At the DFT-LDA level, high quartz (SiO2) shows a volume per atom of 13.5 Å³ per atom. When SiO2 (P6222) is measured, the volume is 13.23 Å³/atom (diffraction). According to HSE06 hybrid DFT, LaSc6AlN8 (space group C2/m) has a calculated smallest direct gap of 0.441 eV. According to DFT (PBEsol), rhombohedral Ca4As2BrI (space group No. 166) has a directionally averaged hole effective mass (harmonic mean) of 0.543 m₀, a shear modulus (VRH average) of 20.97 GPa, an E_Hill of 52.27 GPa, an elastic tensor component C11 of 70.15 GPa and an elastic tensor component C12 of 21.36 GPa. According to DFT-LDA, orthorhombic Pt5Au (space group No. 65) has a near-Fermi-level density of states (DOS, window half-width ≈ 0.2 eV) of 1.450 states/eV per atom. According to HSE06 hybrid DFT, rhombohedral FeCuS3 (space group No. 148) has a near-Fermi-level density of states (DOS, window half-width ≈ 0.2 eV) of 0.397 states/eV per atom and a maximum atom-resolved spin moment of 2.080 Bohr magnetons. At the DFT (PBEsol) level, LaY3Ge2Mo2O16 (space group C2) (+3% biaxial strain in the (010) plane) shows a volume per atom of 12.5 Å³ per atom. According to DFT (PBEsol), Al5N3PSb (space group R3m) has a volume per atom of 14.6 Å³ per atom. According to DFT (PBEsol), BaMgAg2Al (space group I-4m2) (+0.5% uniaxial strain along [110]) has a calculated VBM–CBM gap of 0.00 eV. According to HSE06 hybrid DFT, rhombohedral ScZn3AlO6 (space group No. 160) (under 3 GPa) has a calculated smallest direct gap of 3.930 eV. At the DFT (PBEsol) level, tetragonal Fe4IrPdGe2 (space group No. 115) shows a formation energy per atom of -0.12 eV/atom. According to DFT (PBEsol), TiCr2 (space group Fd-3m) (-1.2% uniaxial strain along [111]) has an E(ε) − E(0) of 1.344 meV atom⁻¹ and a uniaxial stress (tension positive) of -2.680 GPa. According to DFT (PBEsol), CuSnCl3 (space group Pm) has a lowest zone-center optical phonon frequency (negative if imaginary) of 30.18 cm-1. At the r2SCAN meta-GGA level, AgScSe2 (space group P3m1) shows a bulk elastic modulus of 63 GPa. At the DFT (PBEsol) level, rhombohedral AlGa4NSb4 (space group No. 160) shows a volume per atom of 24.8 Å³ per atom. According to HSE12s, monoclinic BaSeF6 (space group No. 5) has a calculated smallest direct gap of 5.980 eV and a median photon energy of the optical transitions of 10.66 eV. At the r2SCAN meta-GGA level, tetragonal Cu2HgTiS4 (space group No. 121) shows a volume per atom of 20.2 Å³ per atom. At the r2SCAN meta-GGA level, tetragonal MgPd5Al4 (space group No. 123) (-3% isotropic strain within the (100) plane) (remark: doubtful) shows an E(ε) − E(0) of 12.20 meV atom⁻¹. According to HSE06+D3, C2H10N2O5 (space group P21212) (+1.6% biaxial strain in the (100) plane) has a distance from hydrogen to the furthest atom in its first coordination sphere of 1.036 Å and a lattice strain Δd/d_0 of the (100) planes of -1.142 %. At the rVV10 level, skippenite (Bi2Se2Te) (space group R-3m) (+3.6% uniaxial strain along [0001]) shows a calculated VBM–CBM gap of 0.57 eV. Experimentally, unstrained Bi2Se2Te (alloy, R-3m) has a band gap of 0.25 eV (ARPES at 10-80 K). At the DFT (PBEsol) level, MgSc2Se4 (space group P-42m) shows a θ_D from the mean sound velocity of 171.7 K. At the DFT (PBEsol) level, monoclinic Ti2NbSiGe5 (space group No. 5) shows a formation energy per atom of -0.52 eV/atom. According to r2SCAN meta-GGA, Fe4Ir2GaSn (space group P-4m2) (on the lattice of Fe4Ir2GaGe) has a near-Fermi-level density of states (DOS, window half-width ≈ 0.2 eV) of 0.566 states/eV per atom, a spin polarisation in the vicinity of the Fermi level of -34.48 %, a shear modulus (VRH average) of 59.59 GPa, an E_Hill of 165.6 GPa, an elastic tensor component C11 of 395.1 GPa and an elastic tensor component C12 of 106.0 GPa. According to r2SCAN meta-GGA, tetragonal Ti4CoAu3 (space group No. 123) has a near-Fermi-level density of states (DOS, window half-width ≈ 0.2 eV) of 0.769 states/eV per atom, a spin polarisation in the vicinity of the Fermi level of 32.54 % and a maximum atom-resolved spin moment of 1.476 Bohr magnetons. At the DFT (PBEsol) level, cubic ZrFePb2O6 (space group No. 225) (lattice parameters set to TiFePb2O6 values) shows a magnetic moment of 0.20 μ_B/atom.